Calculated properties

Within GGA-PBEsol, the (11-20) surface of GaAl3N4 (space group P3m1) (4.7 Å film) is found to have a calculated band gap of 1.8 eV. When Al0.75Ga0.25N (alloy, wurtzite, P63mc) is measured, the band gap is 5.25 eV (film, 300 K, deep-UV photoluminescence).